Computed values

Q: What does B3LYP give for Cu2CdSiS4 [Pmn21] (on the r2SCAN structure)?
A: The calculated least direct gap is 2.64 eV.
As measured, it has a band gap of 2.45 eV (orthorhombic).

Q: What does DD-r2SCANH with spin-orbit coupling give for monoclinic KCu3S2 [#12] (based on the r2SCAN crystal structure)?
A: The calculated band gap is 1.69 eV.
In experiments on it, the band gap is 1.46 eV (powder, UV-vis absorption).

Q: What does revPBE+D3 give for gallium monoarsenide?
A: The formation energy is -0.29 eV per atom.
When it is measured, the formation enthalpy is -17 kcal/mol (298 K).

Task: estimate the PET-OMat (a learned potential that was trained on PBE), at its own relaxed structure and not DFT's result for B2 ScRu [#221].
Answer: volume 16.6 Å³ per atom
When it is measured, the volume is 16.43 Å³/atom (diffraction).

Q: What does BEEF-vdW, with its ensemble's spread give for monoclinic tungsten(IV) chloride [#12]?
A: The formation energy is -0.95 eV per atom.
Experimentally, WCl4 (C2/m) has a formation enthalpy of -443.5 kJ/mol.

Task: estimate the r2SCAN meta-GGA result for half-Heusler LuPtBi [#216].
Answer: lattice constant a 6.629 Å
When it is measured, a = 6.58 Å (half-Heusler (MgAgAs type), single crystal, X-ray diffraction).

Task: estimate the PBE+D3 result for rock-salt lithium hydride.
Answer: highest phonon at Γ with LO-TO splitting 1149 cm⁻¹ and LO phonon at Γ 1149 cm⁻¹
Experiment gives it a zone-centre LO phonon of 1120 cm⁻¹ (NaCl type, infrared reflectivity oscillator fit).

Task: estimate the r2SCAN meta-GGA result for CuSiO3·H2O [R-3].
Answer: spin moment of Cu 0.70 μB

Task: estimate the r2SCAN meta-GGA result for cubic boron monophosphide.
Answer: cohesive energy 5.27 eV per atom
When it is measured, the cohesive energy is 5.04 eV per atom (heats of formation).

Task: estimate the BLYP result for C14 CaMg2.
Answer: volume 28.7 Å³ per atom
In experiments on it, the volume is 28.62 Å³/atom (diffraction).

Task: estimate the HSE06+D3 result for perovskite NaOsO3.
Answer: formation energy -1.28 eV per atom

Q: What does HSE06+D3 give for galena (PbS) [Fm-3m]?
A: The volume is 25.3 Å³ per atom.
When it is measured, the volume is 25.91 Å³/atom (150 K, diffraction).